crystal & symmetry & method & volume [Å³/atom] & experimental value \\
\hline
MgZn$_3$Te$_4$ & #115 & PBEsol+U & 29.0 & - \\
HfTa$_2$CN$_2$ & #71 & r²SCAN+SOC & 11.2 & - \\
BaAlIn$_3$ & #107 & HSEsol & 27.4 & - \\
In$_5$PAs$_4$ & #160 & GFN1-xTB (tight binding) & 27.8 & - \\
Ba$_2$CaS$_3$ & #71 & DFT (PBEsol) & 28.7 & - \\
La2Co4ZnGe3 & P-4m2 & MACE-MPA-0 (machine-learned potential) & 16.9 & - \\
ZnAsS$_3$ & #12 & r²SCAN+D3(BJ) & 20.7 & - \\
YTiP$_2$ & #166 & PET-MAD-S 1.6 (machine-learned potential) & 18.8 & - \\
BaMgSeS & Pmm2 & hybrid DFT (HSE06) & 27.1 & - \\
MgZnCdSe3 & P21 & PET-OMat-S (machine-learned potential) & 26.7 & - \\
TiHf$_3$SSe$_7$ & #156 & HSE06+D3(BJ) & 22.4 & - \\
orthorhombic lanthanum gallate & #62 & PET-MAD-S 1.6 (machine-learned potential) & 11.8 & volume 11.78 Å³/atom (diffraction) \\